Computed values

At the HSE06+D3(BJ) level, Hf3S5Se in Cm, No. 8 (remark: doubtful) shows a me* of 0.56 m_e.

At the DFT (LDA) level, beta-GaS in P63/mmc (-2.25% uniaxial strain along [0001], other dimensions held) shows a calculated band gap of 1.09 eV. Experimentally, unstrained GaS (P63/mmc) has a band gap of 2.5 eV.

According to HSEsol, TiCoAgCu in P4mm has a calculated band gap of 0.00 eV.

According to SevenNet-0 (machine-learned potential), CaAl2O4 in P21/m, No. 11 (+1.6% biaxial strain in the (001) plane) has a lowest optical phonon frequency at Γ (imaginary shown as negative) of 118.0 cm⁻¹.

According to SOGGA, NaTlO2 in R3m, No. 160 has a hole effective mass (harmonic mean over directions) of 1.178 m_e.

According to PBEsol+D3, Zn3In2Se6 in R3, No. 146 has a me* of 0.09 m_e.

According to MACE-MPA-0 (machine-learned potential), Cr3MnAl2 in P4mm, No. 99 has an E_f of -0.19 eV atom⁻¹.

According to r2SCAN+rVV10, MnZn3Te4 in P-42m, No. 111 (+0.8% biaxial strain in the (110) plane) has a largest local magnetic moment (spin contribution) of 4.519 μB.

At the N12-SX level, PtTe in R-3m, No. 166 (-1.2% uniaxial strain along [1-100]) shows a calculated band gap of 0.00 eV. Experiment gives unstrained PtTe (R-3m) a band gap of 0 eV (a metal, no gap).

According to r2SCAN+rVV10, AcZn2PN4 in I-42m has a hole effective mass (harmonic mean over directions) of 0.762 m_e.

According to DFT (LDA), Sc2AgSi2 in P4/mbm, No. 127 has a volume per atom of 16.9 Å³ per atom.

At the vdW-DF level, Mg2ZrZn6 in P6/mmm, No. 191 shows an E_f of -0.23 eV atom⁻¹.